{"compound": "Ta2Se", "space_group": "P4/mmm", "method": "r²SCAN", "shear modulus [GPa]": 34, "Young's modulus [GPa]": 86}
{"compound": "Li2Ba2GeSbS2", "space_group": "P-4m2", "method": "vdW-DF3-opt2", "net moment [μB per atom]": 0.0}
{"compound": "Cd₂InNaS₄", "space_group": "I4̄2m, tetragonal", "method": "r²SCAN", "volume [Å³ per atom]": 26}
{"compound": "Al₆Pd₂Pt", "space_group": "P3̄m1, trigonal", "method": "r²SCAN", "energy of formation [eV per atom]": -0.7}
{"compound": "BeCoCuO₃", "space_group": "R3m, rhombohedral", "method": "r2SCAN+U", "energy of formation [eV per atom]": -1.7}
{"compound": "CdP₂Si₇", "space_group": "I4̄m2, tetragonal", "method": "HSE06", "calculated band gap [eV]": 0.6}
{"compound": "LiGa6Si", "space_group": "R-3m", "method": "r2SCAN+rVV10", "shear modulus [GPa]": 47, "Young's modulus [GPa]": 114}
{"compound": "Au₃TaTe₄", "space_group": "P4̄3m, cubic", "system": "temperature: 900, bands: hse06, carriers: electrons, doping: 19", "method": "strained cells' levels (r2SCAN, without spin-orbit coupling)", "electrons' deformation potential [eV]": 0.9}
{"compound": "Ca₄SSb₂", "space_group": "I4̄2d, tetragonal", "method": "r2SCAN+rVV10", "shear modulus [GPa]": 20, "Young's modulus [GPa]": 53}
{"compound": "CaFeMgO₆Pr", "space_group": "P2₁, monoclinic", "system": "double counting: following, bands: pbesol, kelvin: 600, wavelength: 633", "method": "PBEsol+DMFT at 600 K with no U on the anions, paramagnetic, at long wavelengths", "long-wave refractive index by DMFT": 2.65}
{"compound": "S₂Sc₂Te", "space_group": "Immm, orthorhombic", "method": "HSE06+D3", "calculated least direct gap [eV]": 2.00, "density [g/cm³]": 3.93, "energy above competing phases [meV/atom]": 43}
{"compound": "Cu₂HgSe₂SiTe₂", "space_group": "C2, monoclinic", "method": "an independent-particle absorption spectrum (r2SCAN+rVV10, shifted to HSE06's gap)", "calculated height of the onset of absorption above the band gap [eV]": 0.08, "birefringence at 589 nm": 0.128, "refractive index at 589 nm": 3.68}
{"compound": "TaNbO3F3", "space_group": "R3m", "method": "r²SCAN", "spin polarisation of the current, negative for the minority spin [%]": 0.00, "lowest plasma frequency of any direction [eV]": 0.89, "highest plasma frequency of any direction [eV]": 3.32, "resistivity times mean free path [10⁻¹⁶ Ω m²]": 29.2, "resistivity times mean free path, along the best axis [10⁻¹⁶ Ω m²]": 20.2, "resistivity times mean free path, along the worst axis [10⁻¹⁶ Ω m²]": 270.9}
{"compound": "LiTe₂", "space_group": "I4/mmm, tetragonal", "method": "r2SCAN+rVV10, harmonic", "lowest optical phonon at Γ (negative if imaginary) by r2SCAN [cm⁻¹]": 17, "highest phonon at Γ without the LO shift by r2SCAN [cm⁻¹]": 235, "lowest phonon among the waves that double the cell (negative if imaginary) by r2SCAN [cm⁻¹]": -11, "frequency of the most imaginary phonon by r2SCAN with dispersion forces (negative, or 0 if there is none) [cm⁻¹]": -56, "top of the phonon spectrum by r2SCAN [cm⁻¹]": 267}
{"compound": "AsBa₂H₂PSr₂", "space_group": "P2₁, monoclinic", "method": "r²SCAN", "electronic permittivity by r2SCAN": 6.29}
{"compound": "AlNaSn₅", "space_group": "P2₁, monoclinic", "method": "strained cells' levels (r2SCAN, without spin-orbit coupling)", "holes' deformation potential [eV]": 1.1}
{"compound": "PdP2", "space_group": "Pa-3", "method": "r²SCAN", "shear modulus [GPa]": 99, "Young's modulus [GPa]": 244}
{"compound": "CsCuO", "space_group": "I4₁/amd, tetragonal", "method": "r²SCAN", "net moment [μB per atom]": 0.0}
{"compound": "Cs₄Se₇Si₄Te₃(100)", "space_group": "P2₁3, cubic", "method": "r2SCAN+rVV10", "surface energy [J/m²]": 0.2}
{"compound": "GaInS₂", "space_group": "Pmn2₁, orthorhombic", "system": "temperature: 300", "method": "r2SCAN+rVV10", "lattice thermal conductivity along c at 300 K by the Boltzmann equation in r2SCAN [W/(m K)]": 7.88}
{"compound": "GeNi₃Te₂", "space_group": "P6₃/mmc, hexagonal", "method": "r2SCAN+rVV10", "energy of formation [eV per atom]": -0.3}
{"compound": "Ge₄K₁₀Mg₄S₁₇", "space_group": "P4̄b2, tetragonal", "method": "HSE06", "volume [Å³ per atom]": 28}
{"compound": "C15 CaAl2", "space_group": "Fd-3m", "measured": "volume 21.49 Å³/atom (diffraction)", "method": "r²SCAN", "volume [Å³ per atom]": 21}
{"compound": "CuOsRe₃", "space_group": "P3̄m1, trigonal", "method": "r²SCAN", "energy of formation [eV per atom]": 0.0}
{"compound": "PbS₅Sn₂", "space_group": "Cmcm, orthorhombic", "method": "r2SCAN+rVV10", "volume [Å³ per atom]": 23}
{"compound": "Ag₂CaSi₂(101)", "space_group": "Pmma, orthorhombic", "method": "r²SCAN", "work function [eV]": 3.2}
{"compound": "Os2Si3", "space_group": "Pbcn", "method": "r²SCAN", "net moment [μB per atom]": 0.0}
{"compound": "Bi2CoMnO6", "space_group": "C2/c", "method": "r2SCAN+U, averaged at 300 K", "mean hole mass [mₑ]": 3.54}
{"compound": "tetragonal BaC2", "space_group": "I4/mmm", "method": "Meep, on r2SCAN with the gap of HSE06", "wire-grid extinction ratio at 193 nm [dB]": 12.0, "wire-grid transmittance at 193 nm [%]": 50}
{"compound": "CeCl₂O(0001)", "space_group": "P6₃/mmc, hexagonal", "method": "r2SCAN+rVV10", "surface energy [J/m²]": 0.1}
{"compound": "Ge₂N₂O", "space_group": "Cmc2₁, orthorhombic", "system": "temperature: 300", "method": "Boltzmann equation in PET-MAD, on a structure that the potential relaxed and DFT didn't", "mean lattice thermal conductivity at 300 K by the Boltzmann equation in a learned potential [W/(m K)]": 40.01, "lattice thermal conductivity in its best direction at 300 K by the Boltzmann equation in a learned potential [W/(m K)]": 44.23, "lattice thermal conductivity in its worst direction at 300 K by the Boltzmann equation in a learned potential [W/(m K)]": 32.13, "ratio of the best direction's lattice thermal conductivity to the worst's at 300 K by the Boltzmann equation in a learned potential": 1.38, "mean lattice thermal conductivity with one isotope of each element at 300 K by the Boltzmann equation in a learned potential [W/(m K)]": 42.23, "mean width of the phonons, as a share of their frequency, at 300 K by the Boltzmann equation in a learned potential [%]": 0.70}
{"compound": "pre-perovskite O₃PbTi", "space_group": "I4/m, tetragonal", "method": "r2SCANh", "net moment [μB per atom]": 0.0}